DFT results

Calculations on Zn₃MnSe₄ in P4̄3m, no. 215 (evaluated at temperature T = 600 K) with r2SCAN meta-GGA yield a heat-carrier mean free path (median) of 68 nm, a median phonon group velocity (heat-carrying modes) of 2.3 km/s and a τ_median of heat-conducting phonons of 23 ps.
Calculations on BaSr(SO₄)₂ in P3̄m1, no. 164 with r2SCAN meta-GGA (remark: has imaginary modes) yield a most negative phonon frequency of -31 cm⁻¹, an ω_max of 1203 cm⁻¹ and a maximum ωLO(Γ) of 1198 cm⁻¹.
With r2SCAN+U+rVV10, we obtain for Hg₃VS₂F₆ in C2/m, no. 12 (evaluated at temperature T = 300 K) a 50% quantile of the κL-weighted phonon frequency distribution for a 100 nm grain size of 34 cm⁻¹ and a 90% quantile of the κL-weighted phonon frequency distribution for a 100 nm grain size of 190 cm⁻¹.
Calculations on CaNb₂Ru₃ in P4/mmm, no. 123 with r2SCAN meta-GGA yield a ħω_max of 34 meV.
Calculations on C10H18N2O6Zn2 in P21/c with r2SCAN+rVV10 yield an ω_max of 3322 cm⁻¹, a maximum ωLO(Γ) of 3320 cm⁻¹, a mean phonon frequency of 1164 cm⁻¹, a Debye temperature ΘD based on the mean phonon frequency ⟨ω⟩ of 2234 K, a width of the widest forbidden frequency range between phonon bands of 1327 cm⁻¹ and a zero-point vibrational energy (ZPVE) of 216.5 meV atom⁻¹.
With r2SCAN meta-GGA, we obtain for Pr₃IrO₇ in Cmcm, no. 63 a mean atomic volume of 14.2 Å3/atom.
Calculations on Ba₃Cu₂Zn₂As₄ in P3̄m1, no. 164 with r2SCAN+rVV10 yield a root-mean-square displacement of Ba along one axis at 0 K of 0.039 Å, a root-mean-square displacement of Cu along one axis at 0 K of 0.048 Å, a root-mean-square displacement of Zn along one axis at 0 K of 0.049 Å and a root-mean-square displacement of As along one axis at 0 K of 0.042 Å.
Calculations on rhombohedral Cr2Se3 in R-3 with r2SCAN meta-GGA (remark: without LO-TO splitting) yield a highest Γ-point phonon frequency of 287 cm⁻¹.
Calculations on InPSe₂S₂ in P1, no. 1 with r2SCAN+rVV10 yield a specific heat at constant volume at 298 K of 0.362 kJ/(kg K).
With r2SCAN+rVV10, we obtain for Bi₄As₂S₃ in P3̄m1, no. 164 a pressure coefficient of the highest-frequency mode of 4.6 cm-1/GPa, a Grüneisen constant of the highest-frequency vibration of 0.75, a minimum mode Grüneisen parameter for frequencies at or above 50 cm-1 of 0.1 and a K of 40 GPa.
Calculations on BeS in P63mc (at 600 K) with r2SCAN meta-GGA yield a cubic anharmonic force as a percentage of the harmonic force at classical thermal displacements of 21, a four-phonon percentage of the total scattering rate of heat-carrying phonons of 10 and a coherence contribution to lattice thermal conductivity in percent of 4.
With r2SCAN+U+rVV10, we obtain for Al2TiBr8 in C2/c a specific heat at constant volume at 298 K of 0.345 kJ/(kg K).
With r2SCAN meta-GGA, we obtain for kyawthuite (bismuth antimonate) in C2/c, no. 15 (evaluated at temperature T = 300 K) a cubic anharmonic force as a percentage of the harmonic force at classical thermal displacements of 14, a four-phonon percentage of the total scattering rate of heat-carrying phonons of 6 and a coherence contribution to lattice thermal conductivity in percent of 6.
With r2SCAN meta-GGA, we obtain for ditantalum silicide in I4/mcm, no. 140 a ΔSC of 0.042 meV, a London penetration length of 64 nm, a SC coherence length (ξ) of 1500 nm, a γ (with electron-phonon mass enhancement) of 4.7 mJ/(K² mol of formula units), a total density of states at EF (spin up + spin down) of 0.47 per eV per atom and an ωp of 3.6 eV.
Calculations on holes in Y2WO6 in P2/c with HSE06 + SOC (remark: The holes are so heavy that they may hop rather than move in bands, which the calculation assumes) yield a 300 K Seebeck coefficient when doped to 1e+18 carriers per cubic centimeter of 738 μV K⁻¹, a 300 K Seebeck coefficient when doped to 1e+19 carriers per cubic centimeter of 539 μV K⁻¹, a 300 K Seebeck coefficient when doped to 1e+20 carriers per cubic centimeter of 342 μV K⁻¹ and a 300 K Seebeck coefficient when doped to 1e+21 carriers per cubic centimeter of 150 μV K⁻¹.
With r2SCAN + SOC, we obtain for electrons in WSiO5 in C2/c a 900 K Seebeck coefficient when doped to 1e+18 carriers per cubic centimeter of -775 μV K⁻¹, a 900 K Seebeck coefficient when doped to 1e+19 carriers per cubic centimeter of -577 μV K⁻¹, a 900 K Seebeck coefficient when doped to 1e+20 carriers per cubic centimeter of -379 μV K⁻¹ and a 900 K Seebeck coefficient when doped to 1e+21 carriers per cubic centimeter of -187 μV K⁻¹.
With r2SCAN + SOC, we obtain for MgHfNi₂Bi₂ in I4̄2d, no. 122 (remark: The undoped crystal's own electrons and holes change the coefficient by 10 μV/K or more up to 10¹⁸ per cm³ at 300 K, up to 10¹⁹ at 600 K and up to 10²⁰ at 900 K, and the second set's often at heavier doping and lower temperature too. Those values hang on the gap, and on giving electrons and holes the same relaxation time. HSE06 gives these bands a gap of 0.26 eV) an intrinsic thermopower at 300 K with a scattering rate proportional to the density of states of 351 μV K⁻¹, an intrinsic thermopower at 600 K with a scattering rate proportional to the density of states of 178 μV K⁻¹ and an intrinsic thermopower at 900 K with a scattering rate proportional to the density of states of 125 μV K⁻¹.
With r2SCAN+rVV10 and r2SCAN, we obtain for tungsten(IV) selenide in P6̄m2, no. 187 a frequency ω of the strongest infrared-active mode of 248 cm⁻¹, a band strength A of the most intense IR absorption of 25.1 km/mol, a combined IR intensity of all vibrational modes of 26.6 km/mol and a largest ωLO among the polar modes of 309 cm⁻¹.
With r2SCAN meta-GGA, we obtain for BaAl2 in Fd-3m a ħω_max of 30 meV.
With r2SCAN meta-GGA, we obtain for Co₂Al₉ in P2₁/c, no. 14 a percent expansion of the a axis for 1% volume expansion of 0.35, a per cent change in b-axis length for a unit-cell volume change of 1 per cent of 0.31 and a percentage change in lattice constant c for a volume change of 1% of 0.33.
With HSE06 + SOC, we obtain for Ge₂Sb₂Se₅ in P3̄m1, no. 164 a carrier concentration n = p in the undoped material at 300 K of 2e+19 cm⁻³, a carrier concentration n = p in the undoped material at 600 K of 5.9e+19 cm⁻³ and a carrier concentration n = p in the undoped material at 900 K of 1.2e+20 cm⁻³.
Calculations on γ-aluminium hydride with r2SCAN meta-GGA yield an averaged Al self-IFC of 238 N/m and an averaged H self-IFC of 91 N/m.
With r2SCAN meta-GGA, we obtain for FeZrTe in F-43m (at 600 K) a heat-carrier mean free path (median) of 19 nm, a median phonon group velocity (heat-carrying modes) of 3.1 km/s and a τ_median of heat-conducting phonons of 5.5 ps.
Calculations on Co₂FeAl in P4/mmm, no. 123 with DFT (PBEsol) yield an electron-phonon resistivity at 300 K of 9.1 micro-ohm cm.
With r2SCAN meta-GGA, we obtain for SrAlTaO₅ in C2/c, no. 15 an averaged Sr self-IFC of 128 N/m, an averaged Al self-IFC of 420 N/m, an averaged Ta self-IFC of 517 N/m and an averaged O self-IFC of 244 N/m.
With r2SCAN+rVV10, we obtain for MnAsSe₄ in C2/m, no. 12 (remark: without LO-TO splitting) a highest Γ-point phonon frequency of 297 cm⁻¹.
With r2SCAN meta-GGA, we obtain for stannite copper cadmium germanium sulfide (remark: without LO-TO splitting) a highest Γ-point phonon frequency of 375 cm⁻¹. In experiments on Cu2CdGeS4 (Pmn21), the highest zone-centre phonon is 388 cm⁻¹ (powder, 295 K, micro-Raman).
With r2SCAN meta-GGA, we obtain for KY(NH2)4 in C2/c an E_f of -0.62 eV per atom.
With r2SCAN+rVV10, we obtain for NaH₆TeO₆F in R3, no. 146 (remark: without LO-TO splitting) a highest Γ-point phonon frequency of 3247 cm⁻¹.
Calculations on double perovskite lanthanum zinc titanate with r2SCAN meta-GGA yield a Raman shift of the strongest line of 700 cm⁻¹, a percent area of the most intense Raman band of 20, a Raman efficiency of the strongest peak of 170 ×10⁻⁹ per cm per sr, a combined scattering efficiency of all Raman-active modes of 870 ×10⁻⁹ per cm per sr and a directionally averaged high-frequency permittivity of 5.13.
With r2SCAN + SOC, we obtain for negative charge carriers (e⁻) in strontium metaborate in Pbcn, no. 60 a 600 K Seebeck coefficient when doped to 1e+18 carriers per cubic centimeter of -504 μV K⁻¹, a 600 K Seebeck coefficient when doped to 1e+19 carriers per cubic centimeter of -308 μV K⁻¹ and a 600 K Seebeck coefficient when doped to 1e+20 carriers per cubic centimeter of -132 μV K⁻¹.
Calculations on SrAs in P6̄2m, no. 189 with r2SCAN and r2SCAN+rVV10 (remark: signs depend on the cell's orientation) yield a bare electronic contribution to r11 of 0.44 pm/V.